Formula & Symmetry & System & experimental value & Functional & Remark & Result \\
\hline
TaRu₇ & P6̄m2 & - & - & r2SCAN & - & net magnetization 0.0 μ_B/atom \\
Hf4Ga3 & I-43d & (411) surface & - & r2SCAN & - & surface energy per unit area 1.9 J m-2 \\
Zr₃Nb₈C₇ (0001) surface & P3̄m1 & - & - & r2SCAN & - & surface energy per unit area 2.6 J m-2 \\
Tm₆Ni₃Zn₂ & Imm2 & - & - & r2SCAN & 4f moments left out; the magnetic order is undecided & net magnetization 0.0 μ_B/atom \\
AgMgBeAlTe₄ & Pc & carriers: holes & - & HSE06 with spin-orbit coupling where it matters, averaged at 300 K, over all directions & - & direction-averaged hole mass from HSE06 0.59 m_e \\
germanium difluoride & P2₁2₁2₁ & - & - & HSE06 & - & calculated Eg 5.2 eV \\
Zn2Be2Se3S & C2 & - & - & derived from a search for surface states (r2SCAN) & may differ on a face or cut of like energy & surface-to-bulk band gap ratio (semilocal DFT) 96 % \\
Ag24GaSi7O32 & R3 & - & - & r2SCAN & - & modulus of rigidity (G) 24 GPa; Young's modulus E 66 GPa \\
MnCoAs & Pnma & - & - & r2SCAN & - & V/N 13 Å3/atom \\
lanthanum diantimonide & P4/nmm & non-spin-polarized & LaSb2 (Cmce): formation enthalpy -276 kJ/mol (300 K, direct-reaction isoperibol calorimetry) & r2SCAN & - & enthalpy of formation -0.9 eV per atom \\
orthorhombic copper germanide (001) surface & - & slab: large & - & RPBE & - & RPBE-calculated hydrogen adsorption energy ΔE_H* -0.09 eV; *CH₃ adsorption energy ΔE from RPBE 0.93 eV; energy of adsorption of H minus that of CH₃ using the Hammer–Hansen–Nørskov revised PBE (RPBE) functional -1.01 eV \\
Tl₂Ge₂O₅ & C2 & - & - & HSEsol & - & calculated Eg 3.6 eV \\